Ga2O3 (space group Cc, no. 9) by r2SCAN → calculated band gap 3.16 eV; vs experiment: Ga2O3 (C2/m): band gap 4.9 eV (bulk)
C15 YAl2 by PBEsol → phonon-limited resistivity at 300 K along the best direction 34.70 μΩ cm, ratio of the highest to the lowest resistivity by direction 1.00, resistivity at 300 K of a square wire 8 nm wide 57.8 μΩ cm
NaCdSb (space group Pnma, no. 62) by optB86b-vdW → volume 26.8 Å³/atom
NbOBr2 (space group P2, no. 3), gap: HSE06, wavelength: 589, thickness: 500 by an independent-particle absorption spectrum (r²SCAN, shifted to HSE06's gap) → calculated height of the onset of absorption above the band gap 0.41 eV, refractive index at 589 nm 2.48, birefringence at 589 nm 0.643
HfS3 (space group P21/m, no. 11) by r²SCAN+D4 → energy of formation -1.39 eV/atom
ThCr2Si2-type SrCo2P2 (space group I4/mmm) by r2SCAN (remark: the magnetic order is undecided) → net moment 0.23 μB/atom
CdZnGe2O6 (space group R-3, no. 148), start: r²SCAN by G0W0@r²SCAN → least direct gap by G0W0 from r2SCAN 4.50 eV, excess of the least direct gap over the band gap by G0W0 from r2SCAN 0.21 eV
shandite-type Ni3Pb2Se2 by r²SCAN+rVV10 (remark: the magnetic order is undecided) → largest atomic moment 0.12 μB, magnetisation 0.03 T, size of the spin polarisation at Fermi level 45 %, lead of parallel spins over the best other order 1 meV per magnetic atom
PtPS (space group P21/c) by r2SCAN → volume 17.8 Å³/atom
Mg3Co2O6 (space group C2/m, no. 12) by r2SCAN → density 4.74 g/cm³, energy above competing phases 138 meV/atom, cohesive energy 4.99 eV/atom
BiScBr6 (space group R3, no. 146), temperature: 300, bands: hse06, carriers: holes, doping: 19 by derived from HSE06 and from r²SCAN's bands fitted to HSE06's (with spin-orbit coupling) → calculated band gap with spin-orbit coupling 3.18 eV
BaZn7S8 (space group P-4m2, no. 115) by r²SCAN, harmonic → lowest optical phonon at Γ (negative if imaginary) by r2SCAN 19 cm⁻¹, highest phonon at Γ without the LO shift by r2SCAN 340 cm⁻¹, lowest phonon among the waves that double the cell (negative if imaginary) by r2SCAN 10 cm⁻¹, most imaginary phonon (negative, or 0 if there is none) by r2SCAN 0 cm⁻¹, top of the phonon spectrum by r2SCAN 341 cm⁻¹, mean phonon frequency by r2SCAN 202 cm⁻¹
ZrBrCl2 (space group Cmcm, no. 63) by r²SCAN+D4 → density 3.48 g/cm³, energy above competing phases 6 meV/atom
Pd2Cu2Zn3Sn2 (space group R-3m, no. 166), wavelength: 800, thickness: 10 by PBEsol, for the best-conducting or the mean polarisation → energy of the lowest plasmon for the best-conducting or the mean polarisation 12.97 eV
Ga3Si5P2 (space group R-3m) by PBEsol → mean linear thermal expansion at 300 K in the full quasi-harmonic approximation by PBEsol 2.2 10⁻⁶/K, share of the other modes' expansion at 300 K that stiffening modes cancel, by PBEsol 60 %
Na7InS3 (space group P4/nmm, no. 129) by r²SCAN+rVV10 → energy of formation -1.06 eV/atom
LaIrP (space group I41md, no. 109) by r2SCAN → energy of formation -1.32 eV/atom
BaBeGeO4 (space group I-4, no. 82) by r2SCAN → energy above competing phases 11 meV/atom
KMgBr3 (space group Cmcm, no. 63) by HSE06 → calculated least direct gap 4.88 eV
SnNb5Se8 (space group C2/m, no. 12) by r2SCAN → energy of formation -0.85 eV/atom
Y2AlGe2 (space group Immm, no. 71) by r2SCAN → density 5.45 g/cm³, energy above competing phases 5 meV/atom, cohesive energy 4.74 eV/atom, states at Fermi level 0.50 per eV per atom
KCuZrTe3 (space group Cmcm, no. 63) by r2SCAN → energy of formation -0.96 eV/atom
Y2Cu3 (space group I4/mmm, no. 139) by a learned potential, on a structure that the potential relaxed and DFT didn't → volume by a learned potential, on a structure that it relaxed and DFT didn't 18.72 Å³ per atom, formation energy by a learned potential, on a structure that it relaxed and DFT didn't -0.181 eV per atom, energy above rivals by a learned potential, on a structure that it relaxed and DFT didn't 64 meV per atom
LaBiO4 (space group C2/c, no. 15) by r2SCAN → net moment 0.00 μB/atom
ReRhPt (space group Pnma, no. 62) by a learned potential, quasi-harmonic to first order, on a structure that the potential relaxed and DFT didn't → mean linear thermal expansion at 300 K by a learned potential 6.8 10⁻⁶/K, mean linear thermal expansion from 300 to 1000 K by a learned potential 7.0 10⁻⁶/K, mean Grüneisen parameter at 300 K by a learned potential 2.41, thermal pressure coefficient at 300 K by a learned potential 6.66 MPa/K, thermal expansion along a at 300 K by a learned potential 8.6 10⁻⁶/K, thermal expansion along b at 300 K by a learned potential 5.9 10⁻⁶/K
Li4Mg2Al5H5 (space group R-3m, no. 166) by r²SCAN+rVV10 → net moment 0.00 μB/atom
HgIn2O4 (space group Fd-3m, no. 227) by r2SCAN → electronic permittivity 5.58, lowest optical vibration at Γ 76 cm⁻¹, highest vibration at Γ, with the longitudinal shift 585 cm⁻¹, mean frequency of the polar vibrations 118 cm⁻¹
AgTcO2F4 (space group P-421m), gap: HSE06, wavelength: 589, thickness: 500 by r²SCAN with independent particles and HSE06's gap → absorption coefficient at 589 nm 0.97 per μm, limiting solar efficiency of a film 500 nm thick 13.5 %, electronic permittivity by independent particles 3.83
In2GeI4 (space group Pbam, no. 55) by HSE06 with spin-orbit coupling → excess of the least direct gap over the band gap by HSE06 with spin-orbit coupling 0.35 eV, narrowing of HSE06's band gap by spin-orbit coupling 0.09 eV
Bi2CdSe3Br2 (space group C2/m, no. 12) by r2SCAN → energy of formation -0.61 eV/atom
CaMg2TeO6 (space group R3, no. 146) by r2SCAN → electronic permittivity 3.31, lowest optical vibration at Γ 206 cm⁻¹, highest vibration at Γ, with the longitudinal shift 760 cm⁻¹, mean frequency of the polar vibrations 301 cm⁻¹
cubic BaCl2 (space group Fm-3m) by r2SCAN → volume 33.0 Å³/atom; vs experiment: volume 32.95 Å³/atom (diffraction)